Compound; Symmetry; System; Theory; Remark; Result; lab value
Sc2Au2Zn3; -; (100) film, about 9 Å thick (on the ordered crystal's own axes), with Ag for the outermost Au; DFT-r2SCAN; -; work function 3.59 eV; -
InGeGaTe3; P3m1; neutral Te vacancy (VTe) (next to 3 Ga and 3 In), 24-atom cell; MS0; -; density of states within about 0.4 eV of the Fermi level 0.372 states/eV per atom; -
Pd12Ag3Cu; P4/mmm; neutral Ag-on-Pd antisite (AgPd) (site 5 of 5), 32-atom cell, from the pure elements; BEEF-vdW; doubtful: it includes the strain energy of another functional's geometry; formation energy 0.04 eV; -
Ti2VSi2Ge; Cmmm; (010) face, 4.3 Å film; optB88-vdW; doubtful: it includes the strain energy of another functional's geometry; surface energy 1.20 J/m²; -
cubic barium fluoride; Fm-3m; Cs at the Ba position (CsBa), 1 in 8; DFT-r2SCAN; -; substitution energy 7.43 eV; -
Nb5Al; Cmmm; (010) face, 13.6 Å film; rev-vdW-DF2; doubtful: it includes the strain energy of another functional's geometry; surface energy 2.65 J/m²; -
YRhSb; F-43m; (110) face, 4.6 Å film; DFT-r2SCAN; -; "mean distance to the nearest neighbour 2.581 Å; distance between the film's outermost nuclei 2.310 Å; shortest distance between two atoms 2.533 Å"; -
Mg2MnSe3; Imm2; (100) surface, 4.2 Å film; optPBE-vdW; not the ground state; largest spin moment on one atom 4.265 μB; -
HgGa4Sb4Te; R3m; (11-20) face, 6.5 Å film; DFT-r2SCAN; -; surface energy 0.47 J/m²; -
Mg2InCuAl3Ge2; Amm2; -; r²SCAN+SOC; -; "density of states within about 0.4 eV of the Fermi level 0.293 states/eV per atom; energy of mixing from Mg3CuAl3Ge2 and In3CuAl3Ge2 in the P-62m structure 17.61 meV/atom"; -
Hf3Zr3CN5; P3m1; neutral N vacancy (site 5 of 5), 36-atom cell, from the pure elements; r²SCAN+SOC; -; formation energy 3.40 eV; -
PtAg3; Pm-3m; -; BLYP; -; density of states within about 0.4 eV of the Fermi level 0.320 states/eV per atom; -
Pb6Se5Te; Pmmm; -; DFT-HSE06; -; "calculated widest gap near the Fermi level 0.654 eV; calculated gap between filled and empty levels 0.654 eV"; -
Yb2GdIn3; P-3m1; -; AM05+U; 4f moments left out; net magnetic moment 1.22 μB per atom; -
YScCu2; P4/mmm; -; PET-OMat-S (machine-learned potential); -; bulk modulus 77 GPa; -
YScCu2Ga2; P-3m1; (11-20) face, 6.4 Å film; DFT-HSE06; doubtful: it includes the strain energy of another functional's geometry; surface energy 1.64 J/m²; -
HfZrTi3N5; I4mm; -; r²SCAN+SOC; doubtful: it includes the strain energy of another functional's geometry; formation energy -1.89 eV per atom; -
InAl5; P4/mmm; -; DFT-HSE06; -; density of states within about 0.2 eV of the Fermi level 0.369 states/eV per atom; -
SrAu3; R-3m; (11-20) surface, 7.0 Å film; DFT-HSE06; -; density of states within about 0.2 eV of the Fermi level 0.232 states/eV per atom; -
SrO2 (strontium peroxide); -; (100)-cut slab, about 10 Å thick, with Se for the outermost O; HISS; -; calculated smallest direct gap 3.230 eV; -
beta-tellurium trioxide; -; -; r²SCAN+rVV10; -; "calculated widest gap near the Fermi level 2.025 eV; calculated gap between filled and empty levels 2.025 eV"; optical gap 3.1 eV (at an unstated temperature, by diffuse reflectance)
Li2CaBr4; C2/m; (110) face, 4.0 Å film; DFT-PBEsol; -; calculated smallest direct gap 4.436 eV; -
KMg2Cd2As3; R-3m; (11-20) surface, 4.4 Å film; SOGGA; -; electron affinity 2.89 eV; -
In3Ga2P5; I-4m2; (100) face, 8.0 Å film; LAK; -; ionization potential 5.56 eV; -
CsHSe; R3m; (11-20) face, 8.4 Å film; HLE17; -; ionization potential 5.33 eV; -
SrRh2As2; P2_1/c; -; DFT-r2SCAN; -; formation energy -0.90 eV per atom; -
MgAgSb (magnesium silver antimonide); I-4c2; -; DFT-r2SCAN; -; density of states within about 0.4 eV of the Fermi level 0.065 states/eV per atom; -
Cd5ZnTe6; R3; Sb at the Te position (SbTe) (site 3 of 4), 1 in 12; DFT-PBEsol; doubtful; "net spin moment of the cell 0.472 μB; largest spin moment on one atom 0.067 μB"; -
V3C; Pnma; -; rev-vdW-DF2; -; calculated band gap 0.00 eV; -
Mg4ZrTiO8; P-1; -; DFT-r2SCAN; -; formation energy -3.17 eV per atom; -
LaRu2GeSi; I4mm; (100) face, 6.3 Å film; HSE12; -; calculated band gap 0.00 eV; -
NiCu2Al; I4/mmm; (100) face, 5.3 Å film; DFT-r2SCAN; -; density of states within about 0.2 eV of the Fermi level 0.422 states/eV per atom; -